Computed values

compound	symmetry	case	lab value	functional	calculated bandgap energy [eV]
Pb₃Sn₃S₂Se₄	P3̄m1, #164	(101̄0) surface, 7.3 Å slab	-	HSE06	1.16
Rb2ZrCl4Br2	I4/m	-	Rb2ZrCl4Br2 (alloy, Fm-3m): optical gap = 3.78 eV (optical band gap)	HSE12	4.97
La₂Sc₂Ge₂N	I4/mmm, #139	(100) surface, 6.5 Å slab	-	HSE06	0.00
PdAu₄In	C2/m, #12	-	-	LDA	0.00
BaZnP	-	slab model of the (010) surface, thickness ≈ 12 Å, indices referred to the ordered cell, Cd substituted for the outermost Zn	-	HSE06	0.59
Ti2Ge	I4/mmm	-	-	HSE06	0.00
Sn₃Se₄	R3̄m, #166	atomically thin sheet, 1-layer	-	PBEsol	0.00
ZrTaC₂	-	slab model of the (010) surface, around 9 Å in thickness	-	r2SCAN	0.00
ordered Sc₂Te₀.₇₅Se₀.₂₅	Amm2, #38	-	-	PBEsol	0.00
NaLi₂LaP₂	P3̄m1, #164	(112̄0) surface, 10.7 Å slab	-	optB86b-vdW	1.07
rhodium diantimonide (RhSb₂)	P2₁/c, #14	(001) surface, 12.0 Å slab	-	HSE06	0.00
Au₈Cu	I4/mmm, #139	(001) surface, 3.9 Å slab	-	r²SCAN+D3(BJ)	0.00
V₅Mo₄Rh	P4/mmm, #123	(110) surface, 8.6 Å slab	-	HSE12s	0.00
Ag₂B₂SSe₃	C2, #5	(100) surface, 9.0 Å slab	-	vdW-DF-cx	1.70
YS2	P21/c	-	-	HSE06	0.90
Nb₃SBr₇	P3m1, #156	atomically thin sheet, 1-layer	-	optB88-vdW	0.82
Hf4PdCu	P4/mmm	(110) surface, 4.5 Å film	-	PBEsol	0.00
Pd₅SnSe₂	I4/mmm, #139	atomically thin sheet, layer count 2	-	HSE06+D3(BJ)	0.00
Ba₃In₂As₃P	Cm, #8	-	-	HSE06	0.60
lithium peroxide (LiO)	Pnma, #62	(010) surface, 9.8 Å slab	bulk LiO (P63/mmc): optical gap = 3.0 eV (powder, 295 K, UV/Vis diffuse reflectance)	LDA	2.15
KGaPo₂	I4/mcm, #140	(100) surface, 8.7 Å slab	-	HSE12	2.10
Zr6MnAu	Cmmm	-	-	r2SCAN	0.00
ordered Hg₀.₅Zn₀.₅Se	Pna2₁, #33	(100) surface, 14.3 Å slab	-	r2SCAN	1.05
InAlS3	C2/m	-	-	LDA	1.27